DFT results

formula	symmetry	system	functional	atomic volume [Å3/atom]	measured
VTe2 (vanadium ditelluride)	P-6m2, hexagonal	-	r2SCAN+rVV10	27.0	VTe2 (C2/m): volume 24.47 Å³/atom (diffraction)
As2Se3 (arsenic triselenide)	R-3m, rhombohedral	+1.2% isotropic strain within the (0001) plane	HSE06+D3	23.1	unstrained As2Se3 (P21/c): volume 25.62 Å³/atom (diffraction)
PtTe	R-3m, rhombohedral	+1.6% isotropic strain within the (0001) plane	r2SCAN+D3(BJ)	23.1	unstrained PtTe (R-3m): volume 22.65 Å³/atom (diffraction)
Ga3AlIn2P6	P1, triclinic	-	SOGGA11	22.2	-